[PBEsol] FePt2Cu (Pmmm), -1% uniaxial strain along [010]: total magnetic moment per atom = 0.00 μ_B/atom
[GW (G₀W₀@PBE)] bismuth sodium titanate (P4mm), at 4 GPa: calculated band-gap energy = 3.92 eV; vs experimental value: Bi0.5Na0.5TiO3 (rhombohedral perovskite, R3c) at ambient pressure: band gap 3.07 eV (powder, UV-vis absorption)
[r²SCAN+rVV10] TaMo3S5Se3 (P3m1), +2% biaxial strain in the (0001) plane: total magnetic moment per atom = 0.06 μ_B/atom
[PET-OMat-S (machine-learned potential)] TiTaSi4 (F222), +1% biaxial strain in the (010) plane: elastic strain energy = 3.750 meV atom⁻¹, ⟨σ∥⟩ (tension positive) = 4.074 GPa
[PBEsol] La2ScAlO6 (P4/mbm): calculated band-gap energy = 3.40 eV
[PBEsol] Lu2RuCoC2 (Pmmm): N(E) within ~0.2 eV of EF = 0.509 states/eV per atom
[PBE] zinc orthovanadate (Cmce): calculated band-gap energy = 2.66 eV; vs experimental value: band gap 2.96 eV (powder, UV-vis absorption edge with integrating sphere)
[PBE] Ti8CN7 (Cmmm): mean atomic volume = 9.7 Å3/atom